Calculated properties

Formula & Space group & Case & Functional & Remark & V/N [Å³/atom] & experimental value \\
\hline
L12 zirconium trialuminide & - & - & DFT (PBE) & - & 17.3 & ZrAl3 (I4/mmm): volume 17.34 Å³/atom (diffraction) \\
HgMgSe$_{2}$ & R3m, No. 160 & ε$_{biax}$ = +1.6% in the (0001) plane & MACE-MPA-0 (machine-learned potential) & - & 29.6 & - \\
titanium orthosilicate (TiSiO$_{4}$) & P321, No. 150 & - & rigid-ion Morse (force field) & - & 18.8 & - \\
Ag$_{2}$Cu$_{3}$NiSn$_{2}$ & Pm, No. 6 & - & PET-OMat-S (machine-learned potential) & - & 15.8 & - \\
Hf$_{2}$N$_{5}$Nb$_{3}$ & R$\bar{3}$m, No. 166 & - & PET-OMat-S (machine-learned potential) & - & 11.3 & - \\
BiCd$_{2}$CoO$_{6}$ & Cmc2$_{1}$, No. 36 & - & PBE+U & - & 13.6 & - \\
AlAs$_{3}$Ga$_{2}$ & P3m1, No. 156 & - & GFN1-xTB (tight binding) & - & 23.2 & - \\
Li$_{2}$O$_{8}$Pd$_{3}$Te & R$\bar{3}$m, No. 166 & - & DFT (PBE) & - & 12.4 & - \\
Co$_{2}$CrFe$_{2}$Ni$_{7}$ & P$\bar{4}$m2, No. 115 & - & vdW-DF-cx & - & 10.6 & - \\
CdGe$_{4}$S$_{5}$ & I4/mmm, No. 139 & - & vdW-DF-C09 & - & 19.8 & - \\
CCrMoN & P3m1, No. 156 & ε$_{biax}$ = -2% in the (0001) plane & DFT (PBEsol) & - & 10.7 & - \\
AlGa$_{5}$In$_{2}$N$_{8}$ & P3m1, No. 156 & - & DFT (PBE) & - & 12.7 & - \\
selenium (Se) & P3$_{1}$21, No. 152 & - & PBE+D3(BJ) & - & 24.4 & volume 26.10 Å³/atom (diffraction) \\
GeI$_{3}$Tl & R3m, No. 160 & [0001] axis strained uniaxially by +0.8% & DFT (PBEsol) & - & 39.7 & - \\
Al$_{2}$CuIr & P4/mmm, No. 123 & ε$_{biax}$ = -3% in the (100) plane & DFT (PBE) & - & 13.4 & - \\
FeMn$_{2}$Ni & P4/mmm, No. 123 & - & DFT (PBEsol) & doubtful & 10.2 & - \\